Zn(NO3)2 (R-3) | r2SCAN+rVV10 | atomic volume 10.7 Å³/atom
ordered LuSe0.75S0.25 (Pm-3m, no. 221) | r2SCAN | atomic volume 21.4 Å³/atom
LaLuZn2 (Fm-3m, no. 225) | r2SCAN | atomic volume 23.8 Å³/atom
TiSe (I41md) | r2SCAN | atomic volume 17.1 Å³/atom; vs experimental value: TiSe (P63/mmc): volume 17.06 Å³/atom (diffraction)